Within HSEsol, the (110) TiWTe8 surface [P422] (slab thickness = 9.1 Å) (remark: doubtful: the step to a band edge, which was taken from another method's bands, may not hold here) is found to have an ionization energy of 4.1 eV.
Within MS2, the (100) Ga3As2Sb surface [I-4m2] (slab thickness = 6.3 Å) is found to have an ionization energy of 4.9 eV.
Within GGA-PBE, the (001) baddeleyite-type titania surface (slab thickness = 9.9 Å) is found to have an ionization energy of 7.7 eV. As measured, TiO2 (P42/mnm) has an ionisation energy of 7.57 eV (single crystal, (001) face, UPS work function plus XPS valence-band edge).
A sheet of LiSbO2 [P4mm] (2 layers) was studied in PBE0@PBE (remark: doubtful), where its ionization energy equals 6.2 eV.
The (100) surface of monoclinic AlNbO4 [C2/m] (17.4 Å film) was studied in HSE06@PBE, where its ionization energy equals 8.9 eV.
Within HSE06@PBE, the (001) wolframite-type zinc tungstate surface (slab thickness = 7.5 Å) is found to have an ionization energy of 8.8 eV.
the (110) AgTaS3 surface [Cmcm] (slab thickness = 6.5 Å) was studied in WC, where its ionization energy equals 5.5 eV.
Within GGA-PBEsol, the (11-20) Ga2NAs surface [R3m] (slab thickness = 3.6 Å) is found to have an ionization energy of 5.5 eV.